Calculated properties

Formula & Space group & System & Theory & Remark & Result & experimental value \\
\hline
L10 MnPd & - & +1% equibiaxial strain in (001) & DFT-r2SCAN & - & unit-cell edge length a 2.920 Å; lattice parameter c 3.509 Å; D$_{calc}$ 8.953 g/cm³; average distance from each atom to its closest neighbor 2.710 Å; d$_{min}$(Pd–first shell) 2.710 Å; maximum distance from Pd to its first-shell neighbors 2.920 Å & unstrained MnPd (P4/mmm): a = 2.877, c = 3.585 Å (diffraction) \\
KAlSiO$_4$ & I-4 & - & DFT-r2SCAN & - & unit-cell edge length a 5.323 Å; lattice parameter c 7.594 Å; D$_{calc}$ 2.442 g/cm³; average distance from each atom to its closest neighbor 1.803 Å; d$_{min}$(O–first shell) 1.618 Å; maximum distance from O to its first-shell neighbors 1.744 Å & KAlSiO4 (phase not stated): density 2.5 g/cm³ \\
RbBrF$_2$ & P6$_3$/mmc & - & DFT-r2SCAN & - & unit-cell edge length a 4.609 Å; lattice parameter c 11.75 Å; D$_{calc}$ 3.124 g/cm³; average distance from each atom to its closest neighbor 2.190 Å; d$_{min}$(Br–first shell) 1.977 Å; maximum distance from Br to its first-shell neighbors 1.977 Å & - \\
orthorhombic zinc germanium dinitride & Pna2$_1$ & +1.5% equibiaxial strain in (001) & DFT-r2SCAN & - & unit-cell edge length a 5.528 Å; lattice parameter b 6.521 Å; lattice parameter c 5.150 Å; D$_{calc}$ 5.939 g/cm³; average distance from each atom to its closest neighbor 1.913 Å; d$_{min}$(Ge–first shell) 1.863 Å & ZnGeN2 (Pna21): a = 5.467, b = 6.446, c = 5.191 Å (powder XRD, on the paper's own axes) \\
RuSe2 & Pa-3 & - & DFT-r2SCAN & - & unit-cell edge length a 5.971 Å; D$_{calc}$ 8.081 g/cm³; average distance from each atom to its closest neighbor 2.480 Å; mean interatomic distance between ruthenium and its 6 nearest neighbouring atoms 2.486 Å & a = 5.92 Å (C2 (pyrite type)), density 8.25 g/cm³ (pyrite) \\
K$_3$GeSe$_3$ & C2/m & -1.2% equibiaxial strain in (010) & DFT-r2SCAN & - & unit-cell edge length a 8.976 Å; lattice parameter b 13.02 Å; lattice parameter c 8.372 Å; D$_{calc}$ 3.244 g/cm³; average distance from each atom to its closest neighbor 2.758 Å; d$_{min}$(Se–first shell) 2.362 Å & unstrained K3GeSe3 (phase not stated): density 3.23 g/cm³ (single crystal, directly measured) \\
In$_5$AlN$_3$P$_3$ & P3m1 & - & DFT-r2SCAN & - & unit-cell edge length a 3.795 Å; lattice parameter c 18.69 Å; D$_{calc}$ 5.245 g/cm³; average distance from each atom to its closest neighbor 2.221 Å; d$_{min}$(N–first shell) 1.880 Å; maximum distance from N to its first-shell neighbors 2.272 Å & - \\
CV$_2$ & P-3m1 & uniaxial strain ε = +2% along [0001] & DFT-r2SCAN & - & unit-cell edge length a 2.867 Å; lattice parameter c 4.592 Å; D$_{calc}$ 5.785 g/cm³; average distance from each atom to its closest neighbor 2.021 Å; d$_{min}$(V–first shell) 2.021 Å; maximum distance from V to its first-shell neighbors 2.021 Å & unstrained CV2 (Mo2C type, P-3m1): density 5.75 g/cm³ (x-ray); unstrained CV2 (Mo2C type, pseudohexagonal, P-3m1): a = 2.906, c = 4.597 Å \\
Y2InCu3O6 & C2/m & - & DFT-r2SCAN & - & unit-cell edge length a 6.001 Å; lattice parameter b 10.39 Å; lattice parameter c 6.041 Å; D$_{calc}$ 5.413 g/cm³; average distance from each atom to its closest neighbor 1.923 Å; ∠(a, c) of the conventional cell 109.4 ° & - \\
MoMn$_2$Pt intermetallic & C2/m & - & DFT-PBEsol & - & unit-cell edge length a 5.365 Å; lattice parameter b 5.365 Å; lattice parameter c 3.577 Å; D$_{calc}$ 12.93 g/cm³; average distance from each atom to its closest neighbor 2.606 Å; mean interatomic distance between molybdenum and its 12 nearest neighbouring atoms 2.632 Å & - \\
KVOBr$_3$Cl & P1 & +1.5% equibiaxial strain in (001) & DFT-r2SCAN & doubtful: two programs disagree under PBEsol & unit-cell edge length a 4.329 Å & - \\
Ba$_2$Te$_2$SeS & P1 & +1.2% equibiaxial strain in (001) & DFT-HSE06 & - & unit-cell edge length a 5.253 Å; lattice parameter b 5.730 Å; lattice parameter c 8.713 Å; D$_{calc}$ 4.749 g/cm³; average distance from each atom to its closest neighbor 2.795 Å; d$_{min}$(Ba–first shell) 3.305 Å & - \\